Calculated properties

Calculations on Se substituting for Te (site 1 of 6) in HgZn2Te3 [Cm] (1 in 18) with r2SCAN yield a unit cell dimension a of 16.38 Å, a lattice constant b of 4.393 Å, a c-axis lattice parameter of 10.53 Å, a ⟨d⟩ from the doped site to its 4 NNs of 2.609 Å and a relative variation of the volume per atom of -1.062 %. With r2SCAN, we obtain for Cl substituting for C (next to 4 Hf, 1 Nb and 1 Ta) in Hf2TaNbC4 [I4/mmm] (1 in 16) a unit cell dimension a of 4.595 Å, a c-axis lattice parameter of 9.168 Å, a ⟨d⟩ from the doped site to its 6 NNs of 2.496 Å and a relative variation of the volume per atom of 2.824 %. With r2SCAN, we obtain for trigonal ordered In0.25Al0.75P0.625As0.375 [P3m1] a unit cell dimension a of 3.988 Å and a c-axis lattice parameter of 26.31 Å. Calculations on Mg2Cd3Zn3O8 [Pm] with HSE06 yield a unit cell dimension a of 5.451 Å, a lattice constant b of 3.362 Å and a c-axis lattice parameter of 11.74 Å. Calculations on monoclinic AlBiO3 [C2/m] with HSE06 yield a unit cell dimension a of 9.673 Å, a lattice constant b of 3.890 Å, a c-axis lattice parameter of 6.554 Å, a mass per unit volume of 7.738 g/cc, a mean nearest-neighbour distance of 1.927 Å and a lattice parameter β (conventional cell) of 98.73 °. When AlBiO3 (perovskite, R3c) is measured, the density is 8.201 g/cm³ (from unit-cell volume). With PBEsol, we obtain for Hf incorporated on the Gd sublattice (Hf_Gd) (site 1 of 2) in cubic gadolinium oxide [Ia-3] (1-in-16 replacement) a unit cell dimension a of 10.68 Å, a ⟨d⟩ from the doped site to its 6 NNs of 2.115 Å and a relative variation of the volume per atom of -1.078 %. Calculations on Ge incorporated on the Al sublattice (Ge_Al) in orthorhombic Au8Ag3Al2 [Cmmm] (1-in-4 replacement) with r2SCAN yield a unit cell dimension a of 7.677 Å, a lattice constant b of 15.14 Å, a c-axis lattice parameter of 4.171 Å, a ⟨d⟩ from the doped site to its 8 NNs of 2.641 Å and a relative variation of the volume per atom of 1.373 %. Calculations on orthorhombic YZr5Zn6 [Immm] with r2SCAN yield a unit cell dimension a of 4.748 Å, a lattice constant b of 6.718 Å and a c-axis lattice parameter of 14.25 Å. With r2SCAN, we obtain for tetragonal MgIr4NiGa2 [P4/mmm] a unit cell dimension a of 4.253 Å and a c-axis lattice parameter of 6.026 Å. Calculations on In incorporated on the Sc sublattice (In_Sc) (site 2 of 2) in orthorhombic ordered Sc0.75Al0.25N [Pmmm] (1-in-12 replacement) with r2SCAN yield a unit cell dimension a of 3.110 Å, a lattice constant b of 4.451 Å, a c-axis lattice parameter of 6.216 Å, a ⟨d⟩ from the doped site to its 6 NNs of 2.255 Å and a relative variation of the volume per atom of 0.771 %. With r²SCAN+D3(BJ), we obtain for P incorporated on the S sublattice (P_S) in trigonal ordered WS0.5Se0.5Te [P3m1] (1-in-4 replacement) a unit cell dimension a of 3.386 Å, a c-axis lattice parameter of 13.28 Å, a ⟨d⟩ from the doped site to its 3 NNs of 2.437 Å and a relative variation of the volume per atom of -0.591 %. Calculations on tetragonal Zr5Ag [P4/mmm] with r2SCAN yield a unit cell dimension a of 3.206 Å, a c-axis lattice parameter of 12.99 Å, a mass per unit volume of 7.018 g/cc, a mean nearest-neighbour distance of 3.102 Å and a shortest nearest-neighbor distance of 3.029 Å. With r2SCAN, we obtain for trigonal In2Al4P5Sb [P3m1] a unit cell dimension a of 4.053 Å and a c-axis lattice parameter of 19.90 Å. With r2SCAN, we obtain for rhombohedral Sn2Si4CGe5 [R3] a unit cell dimension a of 6.717 Å, a c-axis lattice parameter of 19.49 Å, a mass per unit volume of 4.742 g/cc, a mean nearest-neighbour distance of 2.254 Å and a mean bond length at the Sn site for 4-fold coordination of 2.521 Å. With HSE06, we obtain for monoclinic ordered CdS0.5Se0.5 [Cm] a unit cell dimension a of 15.69 Å, a lattice constant b of 4.259 Å and a c-axis lattice parameter of 7.374 Å. With r2SCAN, we obtain for Pb incorporated on the Al sublattice (Pb_Al) (site 9 of 9) in tetragonal PtAgCuAl9 [P4mm] (1-in-36 replacement) a unit cell dimension a of 2.830 Å, a c-axis lattice parameter of 23.50 Å, a ⟨d⟩ from the doped site to its 12 NNs of 2.949 Å and a relative variation of the volume per atom of 1.960 %. With PBEsol, we obtain for SnGe4S2Se3 [R3m] a unit cell dimension a of 3.907 Å, a c-axis lattice parameter of 49.33 Å, a mass per unit volume of 5.425 g/cc, a mean nearest-neighbour distance of 2.662 Å and a shortest nearest-neighbor distance of 2.587 Å. Calculations on Re incorporated on the Mo sublattice (Re_Mo) (next to 2 V and 6 W) in orthorhombic VW5Mo6 [Immm] (1-in-12 replacement) with r2SCAN yield a unit cell dimension a of 4.446 Å, a lattice constant b of 6.287 Å, a c-axis lattice parameter of 13.32 Å, a ⟨d⟩ from the doped site to its 8 NNs of 2.715 Å and a relative variation of the volume per atom of -0.247 %. Calculations on KPO2H2 [C2/c] with HSE06 yield a unit cell dimension a of 7.353 Å, a lattice constant b of 7.477 Å and a c-axis lattice parameter of 7.239 Å. Calculations on monoclinic Sc2FeZnB [C2/m] with r2SCAN yield a unit cell dimension a of 6.619 Å, a lattice constant b of 6.615 Å, a c-axis lattice parameter of 3.743 Å, a mass per unit volume of 4.497 g/cc, a mean nearest-neighbour distance of 2.284 Å and a mean bond length at the B site for 2-fold coordination of 1.872 Å. Calculations on η-Ti3N2 [R-3m] with r2SCAN yield a unit cell dimension a of 2.997 Å, a c-axis lattice parameter of 21.50 Å, a mass per unit volume of 5.113 g/cc, a mean nearest-neighbour distance of 2.089 Å and a shortest nearest-neighbor distance of 2.079 Å. Calculations on Ag incorporated on the Au sublattice (Ag_Au) (7-fold site) in monoclinic Au3Sn2Sb2 [C2/m] (1-in-12 replacement) with r2SCAN yield a unit cell dimension a of 12.92 Å, a lattice constant b of 4.420 Å, a c-axis lattice parameter of 7.212 Å, a ⟨d⟩ from the doped site to its 7 NNs of 2.879 Å and a relative variation of the volume per atom of 0.125 %. Calculations on orthorhombic BaHOCl [Pnma] with r2SCAN (remark: doubtful: this method may have relaxed the cell to another structure than the given one) yield a unit cell dimension a of 7.386 Å, a lattice constant b of 4.743 Å, a c-axis lattice parameter of 8.251 Å, a mass per unit volume of 4.361 g/cc and a mean nearest-neighbour distance of 1.727 Å. Experimentally, it has a = 7.381, b = 4.476 Å (295 K, neutron powder diffraction, on the paper's own axes). Calculations on tetragonal IrZn8 [I4/mmm] with r2SCAN yield a unit cell dimension a of 8.169 Å, a c-axis lattice parameter of 3.734 Å, a mass per unit volume of 9.533 g/cc, a mean nearest-neighbour distance of 2.671 Å and a shortest nearest-neighbor distance of 2.667 Å. With r2SCAN, we obtain for Sn incorporated on the In sublattice (Sn_In) in monoclinic Ni2Au2In [C2/c] (1-in-6 replacement) a unit cell dimension a of 7.156 Å, a lattice constant b of 12.67 Å, a c-axis lattice parameter of 4.382 Å, a ⟨d⟩ from the doped site to its 10 NNs of 2.707 Å and a relative variation of the volume per atom of 0.148 %. Calculations on orthorhombic Sc3Ge4 [Cmcm] with r2SCAN yield a unit cell dimension a of 3.837 Å, a lattice constant b of 10.13 Å and a c-axis lattice parameter of 13.66 Å. With r2SCAN, we obtain for Ni2AgAl3 [P4/mmm] a unit cell dimension a of 2.858 Å, a c-axis lattice parameter of 9.706 Å, a mass per unit volume of 6.415 g/cc, a mean nearest-neighbour distance of 2.530 Å and a mean bond length at the Ni site for 8-fold coordination of 2.476 Å. With r2SCAN, we obtain for Cd incorporated on the Al sublattice (Cd_Al) (next to 8 Al and 4 Ta) in tetragonal TiTaNiAl5 [P4/mmm] (1-in-20 replacement) a unit cell dimension a of 3.821 Å, a c-axis lattice parameter of 8.409 Å, a ⟨d⟩ from the doped site to its 12 NNs of 2.874 Å and a relative variation of the volume per atom of 1.478 %. Calculations on Sn incorporated on the In sublattice (Sn_In) (site 1 of 3) in rhombohedral ordered Sc0.2In0.6Ga0.2N [R3m] (1-in-9 replacement) with r2SCAN yield a unit cell dimension a of 3.455 Å, a c-axis lattice parameter of 42.29 Å, a ⟨d⟩ from the doped site to its 4 NNs of 2.084 Å and a relative variation of the volume per atom of 0.448 %. With r2SCAN, we obtain for As incorporated on the Si sublattice (As_Si) (site 7 of 7) in monoclinic GeSi13 [Cm] (1-in-65 replacement) a unit cell dimension a of 6.686 Å, a lattice constant b of 27.02 Å, a c-axis lattice parameter of 3.853 Å, a ⟨d⟩ from the doped site to its 4 NNs of 2.448 Å and a relative variation of the volume per atom of 0.008 %. With r²SCAN+D3(BJ), we obtain for Bi incorporated on the Se sublattice (Bi_Se) in triclinic Au2SeCl2 [P-1] (doped with 16.7% bismuth) a unit cell dimension a of 3.766 Å, a lattice constant b of 7.273 Å, a c-axis lattice parameter of 8.906 Å, a ⟨d⟩ from the doped site to its 4 NNs of 2.799 Å and a relative variation of the volume per atom of 1.076 %. Calculations on Ta incorporated on the Zn sublattice (Ta_Zn) in chalcopyrite zinc tin phosphide [I-42d] (1-in-8 replacement) with r2SCAN yield a unit cell dimension a of 5.681 Å, a c-axis lattice parameter of 11.37 Å, a ⟨d⟩ from the doped site to its 4 NNs of 2.403 Å and a relative variation of the volume per atom of 1.431 %.